Simulation summary

Compound, Space group, System, Theory, Remark, Result, experiment
rock-salt TiN, Fm-3m, -, OFR2, -, TO phonon at Γ 532 cm⁻¹, -
brucite (MgO2H2), -, -, MS2, -, isotropic shear modulus 40.4 GPa; isotropic Young's modulus 96.2 GPa; isotropic Poisson's ratio 0.190; elastic constant C11 169 GPa; elastic constant C12 48.2 GPa; elastic constant C13 12.2 GPa, "shear modulus 35.8 GPa (Brillouin elastic constants), C11 156.7 GPa (brucite, trigonal, single crystal, 300 K, Brillouin scattering), C12 44.4 GPa (brucite (CdI2-type, trigonal), single crystal, 300 K, Brillouin spectroscopy), C13 12 GPa (brucite, trigonal, single crystal, 300 K, Brillouin scattering)"
Sc2Cu2Sr3O5S2, #139, -, DFT (PBEsol), -, calculated band gap 1.85 eV, band gap 3.14 eV (undoped)
defect chalcopyrite HgGa2Se4, I-4, -, DFT (PBEsol), -, volume 25.3 Å³ per atom, -
layered perovskite Ti2Nd2O7, -, -, r2SCAN+D3, -, electronic permittivity 5.10, -
Ca12Al14O33, I-4, -, AM05, -, volume 14.6 Å³ per atom, -
AlSb, F-43m, -, HSEsol, -, volume 28.8 Å³ per atom, volume 28.86 Å³/atom (diffraction)
TiB, #62, -, B3LYP, -, volume 10.7 Å³ per atom, volume 10.67 Å³/atom (diffraction)
K4Si23, Pm-3n, -, revPBE+D3, -, volume 19.6 Å³ per atom, volume 20.24 Å³/atom (diffraction)
ZnBaF4, #36, -, PBE+D3, -, lattice constant a 4.222 Å; lattice constant b 14.727 Å; lattice constant c 5.890 Å, "a = 4.197, b = 14.551, c = 5.842 Å (200 K, diffraction, on the paper's own axes)"
rock-salt YbS, Fm-3m, -, rVV10, "the same as without the splitting, since it is a metal in rVV10", highest phonon at Γ with LO-TO splitting 217 cm⁻¹, zone-centre LO phonon 272 cm⁻¹ (IR)
γ'-MoC, -, -, optB86b-vdW, -, elastic constant C33 484 GPa; elastic constant C44 173 GPa; elastic constant C66 178 GPa, -
SeO2, #135, -, MS2, -, volume 15.0 Å³ per atom, "volume 14.75 Å³/atom (286 K, diffraction)"
orthorhombic ZrSrO3, #62, -, DFT (r2SCAN), -, energy of formation -3.59 eV per atom, formation enthalpy -1778.2 kJ/mol (298 K)
L21 GaVNi2, -, -, PBE0, -, volume 11.8 Å³ per atom, volume 12.23 Å³/atom (diffraction)
IrHo, #221, -, revPBE+D3, -, energy of formation -0.82 eV per atom, "formation enthalpy -161 kJ/mol (298 K, high temperature calorimetry)"
AlGdO3 perovskite, -, -, LAK, -, volume 10.6 Å³ per atom, "volume 10.38 Å³/atom (295 K, diffraction)"
AlZrNi2, #225, -, hybrid DFT (HSE06), -, spin moment of Ni 0.39 μB, -
perovskite ZnKF3, #221, -, revPBE, -, volume 14.7 Å³ per atom, volume 13.29 Å³/atom (diffraction)
perovskite BaZrS3, Pnma, on the r2SCAN+rVV10 structure, HISS, -, calculated band gap 2.24 eV, "band gap 1.96 eV (orthorhombic perovskite, single crystal, 80 K, photoluminescence)"
calcite-type FeBO3, #167, -, r2SCAN0, -, energy of formation -2.37 eV per atom, -
Ag2KPS4, #121, -, rVV10, -, calculated band gap 0.85 eV, "optical gap 2.92 eV (at an unstated temperature, from a Tauc plot)"
Heusler Ni2VSn, Fm-3m, -, r2SCAN0, -, volume 13.7 Å³ per atom, volume 13.74 Å³/atom (diffraction)
chalcopyrite GaCuS2, -, -, r2SCAN+D3, without LO-TO splitting, top optical phonon 369 cm⁻¹, "highest zone-centre phonon 372 cm⁻¹ (chalcopyrite, Raman spectroscopy)"
Tl6SeI4, #128, -, DFT-LDA, -, lattice constant a 8.825 Å; lattice constant c 9.432 Å, "a = 9.178, c = 9.675 Å (diffraction)"
vacancy-ordered double perovskite SnRb2Br6, #225, on the r2SCAN+rVV10 structure, HLE17, -, calculated least direct gap 1.58 eV, -
cubic Y2O3, Ia-3, on the r2SCAN structure, CAM-B3LYP, -, calculated band gap 8.80 eV, band gap 5.6 eV (cubic)
In4Te3, #58, -, AM05, -, calculated band gap 0.08 eV, "band gap 0.48 eV (In4Se3 type, orthorhombic, direct)"
gray antimony (Sb), -, -, rev-vdW-DF2, -, bulk modulus 38 GPa, bulk modulus 38.3 GPa (298 K)
FeSi-type MnSi, -, -, LAK, -, lattice constant a 4.610 Å, "a = 4.558 Å (B20, powder, 298 K, XRD Rietveld refinement)"
Ba2Cu3O4Cl2, I4/mmm, -, hybrid DFT (HSE06), -, energy of formation -1.69 eV per atom, -
γ-CuCl, -, -, DFT (r2SCAN), -, static permittivity 7.0, static permittivity 9.8